DFT results

Within r2SCAN+rVV10, Zr2Mo2C3 (R-3m) is found to have an electronic DOS in a window of about ±0.2 eV centered on the Fermi energy of 0.362 states/eV per atom.
tetragonal Sr2CaMg3 intermetallic (P4/mmm) was studied in r²SCAN, where its electronic DOS in a window of about ±0.2 eV centered on the Fermi energy equals 0.849 states/eV per atom, its free-carrier plasma energy averaged over all directions equals 4.855 eV, its ab-plane unscreened plasma frequency equals 4.900 eV, its ħω_p,c equals 4.763 eV, its bulk resistivity × MFP, directional mean equals 13.50 10⁻¹⁶ Ω m² and its in-plane ρλ product equals 13.33 10⁻¹⁶ Ω m².
rhombohedral cadmium gallium oxide Cd2Ga2O5 (R3m) was studied in DSH, where its theoretical Eg equals 2.08 eV.
Within PET-OMAD-S (machine-learned potential), orthorhombic Ca6PtAg intermetallic (Amm2) is found to have a formation energy per atom of -0.37 eV/atom.
cubic rubidium mercury fluoride Rb2HgF6 (Fm-3m) was studied in r2SCAN+SOC (remark: doubtful: a missing or small moment may come from starting with too little spin, or none), where its electronic DOS in a window of about ±0.2 eV centered on the Fermi energy equals 0.993 states/eV per atom.
hexagonal Ti2Al intermetallic (P63/mmc) was studied in HISS, where its mean atomic volume equals 16.2 Å³ per atom.
rhombohedral AsAt3 (R-3) (at 1.5 GPa) was studied in HSE06+D3, where its mean atomic volume equals 36.7 Å³ per atom.
Within r²SCAN, monoclinic Li3H3P2 (Pm) (remark: doubtful) is found to have an electron effective mass m* of 0.57 mₑ.
Within r²SCAN, cubic Mn2CoSn intermetallic (F-43m) (+2.4% uniaxial strain along [111]) is found to have an electronic DOS in a window of about ±0.2 eV centered on the Fermi energy of 0.210 states/eV per atom, an average electron speed at the Fermi level of 8.127 10⁵ m/s, a spin polarization P close to the Fermi level of 57.02 %, a largest local spin magnetic moment μ_spin of 3.927 μB, an elastic strain energy of 4.099 meV per atom and a σ_uniaxial (tensile > 0) of 3.549 GPa.
monoclinic BiSBr (bismuth sulfide bromide) (P21/m) was studied in HSE06+D3, where its length of lattice vector a equals 6.188 Å, its b-axis lattice constant equals 4.093 Å, its length of lattice vector c equals 7.374 Å, its ρ equals 5.708 g/cm3, its mean nearest-neighbor separation equals 2.746 Å and its lattice parameter β (conventional cell) equals 90.92 degrees. In experiments on BiSBr (Pnma), the density is 6.83 g/cm³ (298 K, X-ray).
Within MACE-MPA-0 (machine-learned potential), Th4SiGe3Se4 (C2/m) is found to have a ΘD (elastic) of 281.8 K.
trigonal Sc2CH2 (P-3m1) was studied in r²SCAN, where its length of lattice vector a equals 3.364 Å, its length of lattice vector c equals 5.499 Å, its ρ equals 3.203 g/cm3, its mean nearest-neighbor separation equals 2.159 Å, its d_min(Sc–first shell) equals 2.123 Å and its maximum distance from Sc to its first-shell neighbors equals 2.302 Å.
Within LDA, cubic Ba3SiO5 (tribarium silicate) (P-43m) is found to have a formation energy per atom of -3.32 eV/atom.
Within r²SCAN, orthorhombic SnAg3 (+1% biaxial strain in the (001) plane) is found to have a mean atomic volume of 19.0 Å³ per atom. In experiments on unstrained SnAg3 (Pmmn), the volume is 18.49 Å³/atom (diffraction).
Lu2BiAsO8 (C2) (+2.4% biaxial strain in the (001) plane, other dimensions held) was studied in HSE12, where its theoretical Eg equals 3.36 eV.
Within TPSS, tetragonal Ru2CaSrSiGe (P4mm) is found to have an electronic DOS in a window of about ±0.4 eV centered on the Fermi energy of 0.434 states/eV per atom.